Simulation summary

Within DFT-PBEsol, BAlAsBi (P3m1) is found to have a volume per atom of 20 Å^3/atom.
When unstrained BN (P63/mmc) is measured, the volume is 9.04 Å³/atom (diffraction). Within DFT (LDA), h-BN (ε_biax = +0.5% in the (0001) plane) is found to have a volume per atom of 9 Å^3/atom.
Within MACE-MPA-0+D3(BJ) (machine-learned potential), LuCuO2 (R-3m) (at 1.5 GPa) is found to have a volume per atom of 14 Å^3/atom.
Within PET-OMat-S (machine-learned potential), SnCSi14 (P-42m) is found to have a volume per atom of 20 Å^3/atom.
As measured, CdBi2O6 (P321) has a volume of 13.93 Å³/atom (diffraction). CdBi2O6 (C2/m) was studied in DFT-PBEsol, where its volume per atom equals 15 Å^3/atom.
Within DFT-PBEsol, TiNi3Al2 (P-3m1) is found to have a volume per atom of 12 Å^3/atom.
MgTaNbO6 (P4_2nm) (ε_biax = +0.75% in the (001) plane) was studied in DFT-PBEsol, where its volume per atom equals 11 Å^3/atom.
Within DFT-PBEsol, Ba2TiTaO6 (P4/mmm) is found to have a volume per atom of 13 Å^3/atom.